Simulation summary

Calculations on potassium palladium fluoride (KPdF₃) (Fd3̄m) with r²SCAN yield a max. atomic moment of 1.39 Bohr magnetons, a μ0M of 0.00 T and a FM stabilisation energy against the most favourable competing order of -40.8 meV per magnetic atom.

With r²SCAN, we obtain for Ni2Zr3S6 (R3) a formation enthalpy of -1.5 eV per atom.

With optB86b-vdW, we obtain for NaBiPoI₂ (R3m) a magnetic moment per atom of 0.0 μB/atom.

With r²SCAN, we obtain for rubidium uranium oxide (Rb₂U₃O₉) (Pmmm) a max. atomic moment of 0.90 Bohr magnetons, a μ0M of 0.00 T and a FM stabilisation energy against the most favourable competing order of -8 meV per magnetic atom.

Calculations on cesium lithium chromium fluoride (Cs₂LiCr₃F₁₂) (R3̄m) with r2SCAN+U (remark: the magnetic order is undecided) yield a magnetic moment per atom of 0.5 μB/atom.

With GGA-PBE, we obtain for LuIr₂ intermetallic (I4/mmm) a max. atomic moment of 0.23 Bohr magnetons, a μ0M of 0.11 T, a modulus of the electron spin polarization P(EF) of 35 % and a FM stabilisation energy against the most favourable competing order of 2 meV per magnetic atom.

With HSE, we obtain for Y₃O₄Cl (Cmcm) a formation enthalpy of -3.5 eV per atom.

With r²SCAN, we obtain for TiAuIn intermetallic (F4̄3m) a density of 9.60 g/cm³, an E_hull (compound itself excluded from the hull) of -2 meV atom⁻¹ and an E_coh of 3.89 eV per atom.

Experiment gives Fe2SiO4 (fayalite, Pnma) a formation enthalpy of -1479.9 kJ/mol (298 K). Calculations on Fe₂SiO₄ (P2₁/m) with r2SCAN+U yield a formation enthalpy of -2.1 eV per atom.

Calculations on AlGe₂TaO₆ (R3) with r²SCAN yield a magnetic moment per atom of 0.0 μB/atom.

Measurements on KTaO3 (Pm-3m) find a smallest direct gap of 4.35 eV (single crystal, spectroscopic ellipsometry), a band gap of 3.4 eV and a density of 7.012 g/cm³ (cubic perovskite). With HSE, we obtain for cubic KTaO₃ a computed Eg^dir of 4.24 eV, a computed E_gap with SO coupling of 3.45 eV, a density of 7.03 g/cm³ and an E_hull (compound itself excluded from the hull) of -65 meV atom⁻¹.

Calculations on gadolinium magnesium germanide (Gd₂MgGe₂) (P4/mbm) with GGA-PBE yield a shear elastic modulus of 51 GPa and a Young's modulus E of 123 GPa.

With GGA-PBE, we obtain for cesium sodium aluminum arsenide (Cs₂NaAlAs₂) (Ibam) a computed band gap of 1.1 eV.

With r²SCAN, we obtain for FePdPt intermetallic (P4/mmm) a density of 13.84 g/cm³, an E_hull (compound itself excluded from the hull) of -8 meV atom⁻¹, an E_coh of 5.08 eV per atom and a density of states at the Fermi energy of 0.44 per eV per atom.

With r2SCAN+D3, we obtain for RbZr₃I₄Br₂ (P1̄) a magnetic moment per atom of 0.0 μB/atom.

Calculations on lutetium manganese nitride (LuMnN₂) (I4̄2d) with r²SCAN yield a formation enthalpy of -1.1 eV per atom.